C8H4O8Pb2 (P-1): theory against experiment

Volume. Calculations give 10.77 Å³/atom with r2SCAN+rVV10. Experiment gives 11.03 Å³/atom (293 K, diffraction).